Within N12, a neutral missing Pd atom (VPd) (6-fold site) in tetragonal Pd₅Se₈ (#119) (26-atom cell) is found to have a density of states within about 0.4 eV of the Fermi level of 0.527 states/eV per atom.
a tetragonal BeZn₃Te₄(1 0 0) slab (#121) (8.9 Å film) was studied in r²SCAN+D3(BJ), where its surface energy equals 1.1 J/m2.
Within HISS+SOC, a tetragonal MgBi₂O₆(0 0 1) slab (#136) (14.7 Å film) is found to have an electron affinity of 6.1 eV.
a cubic Cs₂KIrF₆(1 1 0) slab (#225) (9.6 Å film) was studied in HSE06, where its mean distance to the nearest neighbour equals 2.261 Å, its distance between the film's outermost nuclei equals 9.016 Å and its shortest distance between two atoms equals 1.986 Å.
Within mBEEF, the (110) surface of Sr2V2O7 (C2/m) (17.6 Å film) is found to have a calculated band gap of 3.7 eV. In the lab, bulk Sr2V2O7 (P-1) shows a band gap of 2.97 eV (powder, UV-visible absorption edge).
A neutral Se antisite on the S site (SeS) (next to 1 Hg and 3 Zn) in monoclinic ordered Hg₀.₅Zn₀.₅S₀.₅Se₀.₅ (#6) (32-atom cell) was studied in HSE06, where its calculated widest gap near the Fermi level equals 1.007 eV and its calculated gap between filled and empty levels equals 1.007 eV.
Within HSE06, the (10-10) surface of CdZn2S2Se (P63mc) (10.3 Å film) is found to have a calculated band gap of 2.7 eV.
Within LDA, a Mn-on-Ir substitution (MnIr) in rhombohedral Mg₂IrAl₃ (#166) (1 in 8) (remark: doubtful: it includes the strain energy of another functional's geometry) is found to have a substitution energy of 1.9 eV.
Sn substituting for Pd in TiPd2 (I4/mmm) (1 in 18) was studied in PBEsol, where its substitution energy equals -0.5 eV.
Within MACE-MPA-0+D3(BJ) (machine-learned potential), ZnGa2Se4 (Fd-3m) is found to have a volume of 22 Å³/atom.
monoclinic Rb₆Tl₃As₂P (#5) was studied in PBEsol, where its transverse speed of sound in a polycrystal equals 1.216 km/s and its elastic Debye temperature equals 120.2 K.
Mg2Cd2Te3Se (C2) was studied in r2SCAN, where its formation energy equals -0.9 eV/atom.
Within r2SCAN, a neutral missing Cl atom (VCl) (site 2 of 2) in rhombohedral KNa₂LaCl₆ (#146) (30-atom cell) is found to have a mean outward shift of the defect site's first shell of neighbours of -0.053 Å and a largest shift of a host atom of 0.206 Å.
a cubic TaIrZn₂(1 1 0) slab (#216) (6.5 Å film) was studied in PET-MAD-S 1.6+D3(BJ) (machine-learned potential), where its surface energy equals 2.2 J/m2.
Within r²SCAN+D3(BJ), monoclinic NbVO₅ (#12) (remark: doubtful: a label or description may not fit the structure that was computed) is found to have a lattice constant a of 10.03 Å, a lattice constant b of 3.695 Å and a lattice constant c of 10.90 Å.
Within r2SCAN, the (001) surface of Ni4InSn6 (I-42m) (14.1 Å film) is found to have a mean distance to the nearest neighbour of 2.600 Å, a distance between the film's outermost nuclei of 13.58 Å and a shortest distance between two atoms of 2.451 Å.